DFT results

Crystal; Space group; observed; Method; Remark; Result
CdCl2-type cobalt dichloride; -; optical gap = 3.35 eV (single crystal, charge-transfer absorption edge); PBEsol+DMFT at 600 K, paramagnetic; -; "largest instantaneous local moment along one axis by DMFT 2.89 μB; paramagnet's largest lasting local moment along one axis by DMFT 2.9 μB; gap of the paramagnet by DMFT 3.9 eV"
Br4CrRb2; No. 123; -; PBEsol+DMFT at 600 K, paramagnetic; -; "largest instantaneous local moment along one axis by DMFT 4.10 μB; paramagnet's largest lasting local moment along one axis by DMFT 4.0 μB; gap of the paramagnet by DMFT 2.1 eV"
Ba2NiWO6; Fm-3m; band gap = 3.2 eV (powder, UV-visible diffuse reflectance); PBEsol+DMFT at 600 K, paramagnetic; -; "largest instantaneous local moment along one axis by DMFT 1.92 μB; paramagnet's largest lasting local moment along one axis by DMFT 1.9 μB; gap of the paramagnet by DMFT 3.0 eV"
hexagonal cobalt monoxide; -; -; PBEsol+DMFT at 600 K, paramagnetic; -; "largest instantaneous local moment along one axis by DMFT 2.88 μB; paramagnet's largest lasting local moment along one axis by DMFT 2.9 μB; gap of the paramagnet by DMFT 2.5 eV"
potassium manganese trichloride; No. 62; -; PBEsol+DMFT at 600 K, paramagnetic; -; "largest instantaneous local moment along one axis by DMFT 4.87 μB; paramagnet's largest lasting local moment along one axis by DMFT 4.9 μB; gap of the paramagnet by DMFT 4.6 eV"
KLiMnO2; C2/m; -; PBEsol+DMFT at 600 K, paramagnetic; -; "largest instantaneous local moment along one axis by DMFT 4.79 μB; paramagnet's largest lasting local moment along one axis by DMFT 4.8 μB; gap of the paramagnet by DMFT 3.2 eV"
NiO; Fm-3m; band gap = 3.72 eV; PBEsol+DMFT at 600 K, paramagnetic; -; "largest instantaneous local moment along one axis by DMFT 1.91 μB; paramagnet's largest lasting local moment along one axis by DMFT 1.9 μB; gap of the paramagnet by DMFT 4.3 eV"
Cu2O(SO4); C2/m; -; PBEsol+DMFT at 600 K, paramagnetic; -; "largest instantaneous local moment along one axis by DMFT 0.96 μB; paramagnet's largest lasting local moment along one axis by DMFT 0.9 μB"
huntite-type erbium ferroborate; No. 155; -; PBEsol+DMFT at 600 K, paramagnetic; "4f moments left out; 4f levels left out"; "largest instantaneous local moment along one axis by DMFT 4.74 μB; paramagnet's largest lasting local moment along one axis by DMFT 4.7 μB; gap of the paramagnet by DMFT 4.4 eV"
BaCu2O3; I41/amd; -; PBEsol+DMFT at 600 K, paramagnetic; -; "largest instantaneous local moment along one axis by DMFT 0.92 μB; paramagnet's largest lasting local moment along one axis by DMFT 0.8 μB"
K3FeO3; C2/m; -; PBEsol+DMFT at 600 K, paramagnetic; -; "largest instantaneous local moment along one axis by DMFT 4.66 μB; paramagnet's largest lasting local moment along one axis by DMFT 4.6 μB; gap of the paramagnet by DMFT 3.4 eV"
distorted trirutile CrO6Ta2; -; -; PBEsol+DMFT at 600 K, paramagnetic; -; "largest instantaneous local moment along one axis by DMFT 3.90 μB; paramagnet's largest lasting local moment along one axis by DMFT 3.8 μB; gap of the paramagnet by DMFT 1.3 eV"
Mn3(AsO4)(OH)4; Pnma; -; PBEsol+DMFT at 600 K, paramagnetic; -; "largest instantaneous local moment along one axis by DMFT 4.87 μB; paramagnet's largest lasting local moment along one axis by DMFT 4.9 μB; gap of the paramagnet by DMFT 3.1 eV"
BaCaFe4O8; P-31m; -; PBEsol+DMFT at 600 K, paramagnetic; -; "largest instantaneous local moment along one axis by DMFT 4.67 μB; paramagnet's largest lasting local moment along one axis by DMFT 4.6 μB; gap of the paramagnet by DMFT 3.7 eV"
GeMnNa2O4; No. 7; -; PBEsol+DMFT at 600 K, paramagnetic; -; "largest instantaneous local moment along one axis by DMFT 4.85 μB; paramagnet's largest lasting local moment along one axis by DMFT 4.8 μB; gap of the paramagnet by DMFT 3.6 eV"
LiCrVO4; Imma; -; PBEsol+DMFT at 600 K, paramagnetic; -; "largest instantaneous local moment along one axis by DMFT 3.05 μB; paramagnet's largest lasting local moment along one axis by DMFT 2.9 μB; gap of the paramagnet by DMFT 0.6 eV"
popovite (As2Cu5O10); -; -; PBEsol+DMFT at 600 K, paramagnetic; -; "largest instantaneous local moment along one axis by DMFT 0.95 μB; paramagnet's largest lasting local moment along one axis by DMFT 0.9 μB"
thulium chromite; No. 62; optical gap = 3.29 eV (from a Tauc plot for a direct gap, at an unstated temperature, by diffuse reflectance, on a powder); PBEsol+DMFT at 600 K, paramagnetic; "4f moments left out; 4f levels left out"; "largest instantaneous local moment along one axis by DMFT 3.04 μB; paramagnet's largest lasting local moment along one axis by DMFT 2.9 μB; gap of the paramagnet by DMFT 2.5 eV"
Br4Li2V; No. 65; -; PBEsol+DMFT at 600 K, paramagnetic; -; "largest instantaneous local moment along one axis by DMFT 3.08 μB; paramagnet's largest lasting local moment along one axis by DMFT 3.0 μB; gap of the paramagnet by DMFT 2.7 eV"
MnC2O4·2H2O; No. 15; -; PBEsol+DMFT at 600 K, paramagnetic; -; "largest instantaneous local moment along one axis by DMFT 4.88 μB; paramagnet's largest lasting local moment along one axis by DMFT 4.9 μB; gap of the paramagnet by DMFT 2.9 eV"
Li2Mn3O(BO3)2; Cc; -; PBEsol+DMFT at 600 K, paramagnetic; -; "largest instantaneous local moment along one axis by DMFT 4.86 μB; paramagnet's largest lasting local moment along one axis by DMFT 4.8 μB; gap of the paramagnet by DMFT 4.1 eV"
CaGe2MnO6; No. 15; band gap = 3.44 eV (powder, diffuse reflectance); PBEsol+DMFT at 600 K, paramagnetic; -; "largest instantaneous local moment along one axis by DMFT 4.86 μB; paramagnet's largest lasting local moment along one axis by DMFT 4.8 μB; gap of the paramagnet by DMFT 2.8 eV"
FeKMo2O8; No. 164; -; PBEsol+DMFT at 600 K, paramagnetic; -; "largest instantaneous local moment along one axis by DMFT 4.69 μB; paramagnet's largest lasting local moment along one axis by DMFT 4.7 μB; gap of the paramagnet by DMFT 3.2 eV"
cobalt(II) carbonate; No. 167; -; PBEsol+DMFT at 600 K, paramagnetic; -; "largest instantaneous local moment along one axis by DMFT 2.90 μB; paramagnet's largest lasting local moment along one axis by DMFT 2.9 μB; gap of the paramagnet by DMFT 4.7 eV"
trirutile-type nickel(II) antimonate; -; NiSb2O6 (tetragonal trirutile, P42/mnm): band gap = 3.2 eV (powder, nanostructure, UV-vis absorption); PBEsol+DMFT at 600 K, paramagnetic; -; "largest instantaneous local moment along one axis by DMFT 1.91 μB; paramagnet's largest lasting local moment along one axis by DMFT 1.9 μB; gap of the paramagnet by DMFT 2.2 eV"
Cs2MnS2; No. 72; -; PBEsol+DMFT at 600 K, paramagnetic; -; "largest instantaneous local moment along one axis by DMFT 4.74 μB; paramagnet's largest lasting local moment along one axis by DMFT 4.7 μB; gap of the paramagnet by DMFT 2.7 eV"
AsBiCoO5; No. 2; -; PBEsol+DMFT at 600 K, paramagnetic; -; "largest instantaneous local moment along one axis by DMFT 2.90 μB; paramagnet's largest lasting local moment along one axis by DMFT 2.9 μB; gap of the paramagnet by DMFT 3.2 eV"
nickel(II) niobate; No. 136; NiNb2O6 (columbite-type orthorhombic, Pbcn): band gap = 2.2 eV; PBEsol+DMFT at 600 K, paramagnetic; -; "largest instantaneous local moment along one axis by DMFT 1.89 μB; paramagnet's largest lasting local moment along one axis by DMFT 1.8 μB; gap of the paramagnet by DMFT 2.8 eV"
chromium sulfur bromide; No. 59; band gap = 1.5 eV (single crystal, direct, approximate value); PBEsol+DMFT at 600 K, paramagnetic; -; "largest instantaneous local moment along one axis by DMFT 3.32 μB; paramagnet's largest lasting local moment along one axis by DMFT 3.1 μB; gap of the paramagnet by DMFT 1.1 eV"
double perovskite BaLaMn2O6; -; -; PBEsol+DMFT at 600 K, paramagnetic; -; "largest instantaneous local moment along one axis by DMFT 3.59 μB; paramagnet's largest lasting local moment along one axis by DMFT 3.4 μB; paramagnet's gap by DMFT 0.0 eV"
strontium nickel tungstate; No. 87; band gap = 3.3 eV (powder, UV-vis diffuse reflectance); PBEsol+DMFT at 600 K, paramagnetic; -; "largest instantaneous local moment along one axis by DMFT 1.90 μB; paramagnet's largest lasting local moment along one axis by DMFT 1.9 μB; gap of the paramagnet by DMFT 2.9 eV"
CoLi2O8W2; No. 2; optical gap = 2.96 eV (powder); PBEsol+DMFT at 600 K, paramagnetic; -; "largest instantaneous local moment along one axis by DMFT 2.88 μB; paramagnet's largest lasting local moment along one axis by DMFT 2.8 μB; gap of the paramagnet by DMFT 2.5 eV"